compound  space group  case  experimental value  method  remark  result
B$_{4}$P$_{3}$Sb  P3m1  -  -  LDA  -  atomic volume 13 Å^3/atom
AuPd$_{2}$Pt  P4/mmm  on the lattice of PtPd2Cu  -  r²SCAN  -  density of states within about 0.2 eV of the Fermi energy 1.046 states/eV per atom; average Fermi velocity 3.800 10⁵ m/s; directionally averaged bare plasma frequency 7.451 eV; intraband plasma frequency ω$_{p}$ (E ∥ ab) 7.521 eV; c-axis unscreened plasma energy 7.310 eV; direction-averaged ρλ 5.722 10⁻¹⁶ Ω m²
VRu3B  Pm-3m  -  -  r²SCAN  -  formation enthalpy -0.1 eV atom⁻¹
In$_{4}$Na$_{2}$I$_{3}$Cl$_{3}$  C2  -  -  HSE06  -  calculated bandgap energy 2.0 eV
elemental ruthenium (Ru)  R$\bar{3}$m  -  Ru (P63/mmc): volume 13.57 Å³/atom (diffraction)  PBEsol  -  atomic volume 13 Å^3/atom
CsH$_{2}$N  P2$_{1}$/m  -  -  GW (G₀W₀@HSE06)  -  calculated bandgap energy 4.7 eV
InZrLiCa  F$\bar{4}$3m  -  -  SevenNet-l3i5 (machine-learned potential)  -  lowest optical phonon frequency at Γ (imaginary shown as negative) 96.00 cm⁻¹
KBrI2  P63/mmc  -  -  r²SCAN+D3(BJ)  -  calculated bandgap energy 1.8 eV
TaNi6Sn  P4/mmm  on the lattice of TaPt6Sn  -  HISS  -  calculated bandgap energy 0.0 eV
NbNi2  Cmcm  -  -  LAK  -  calculated bandgap energy 0.0 eV
Ti$_{2}$PbCaO$_{6}$  Amm2  -  -  PBEsol  -  Debye characteristic temperature from elastic data 392.2 K
FeCoB$_{2}$  Amm2  -  -  rMS-RPBEl  doubtful  formation enthalpy -0.3 eV atom⁻¹
AlAuTi  F$\bar{4}$3m  -  -  PET-OMAD-S (machine-learned potential)  -  v$_{L}$ (polycrystal) 5.189 km s⁻¹; v$_{t}$ (polycrystal) 2.817 km s⁻¹; Debye characteristic temperature from elastic data 354.4 K
VNb$_{2}$TaC$_{4}$  P3m1  -  -  r²SCAN  -  lowest optical phonon frequency at Γ (imaginary shown as negative) 95.43 cm⁻¹
Al$_{2}$Sr$_{3}$As$_{4}$  C2/c  +0.75% biaxial strain in the (100) plane  -  HSE06  -  calculated bandgap energy 1.8 eV
Ti$_{4}$Se$_{7}$S  Cm  -  -  r²SCAN+rVV10  -  average nearest-neighbor distance at the 6-coordinate Ti site 2.533 Å
Ti4SiC2As  P-6m2  -  -  HISS+SOC  -  density of states within about 0.2 eV of the Fermi energy 0.267 states/eV per atom
Ta$_{2}$BaAs$_{2}$O$_{11}$  R$\bar{3}$m  -  -  HSE06  -  calculated bandgap energy 4.4 eV
B5N2P2As  I-4m2  at 2.5 GPa  -  BEEF-vdW  -  atomic volume 10 Å^3/atom
AlTlO$_{2}$  P6$_{3}$/mmc  -  AlTlO2 (R-3m): volume 14.90 Å³/atom (diffraction)  LAK  -  atomic volume 13 Å^3/atom
Ag$_{2}$BaGeS$_{4}$  I222  -  -  HISS+SOC  doubtful  calculated direct band gap 2.627 eV
AlMn$_{2}$Mo  Fm$\bar{3}$m  -1.5% biaxial strain in the (001) plane  -  r²SCAN  doubtful  atomic volume 14 Å^3/atom
GaMoTa$_{2}$  P4/mmm  -  -  PET-MAD-S 1.6 (machine-learned potential)  -  formation enthalpy -0.2 eV atom⁻¹
CsRbCd2P2  P4mm  -  -  PBEsol  -  formation enthalpy -0.3 eV atom⁻¹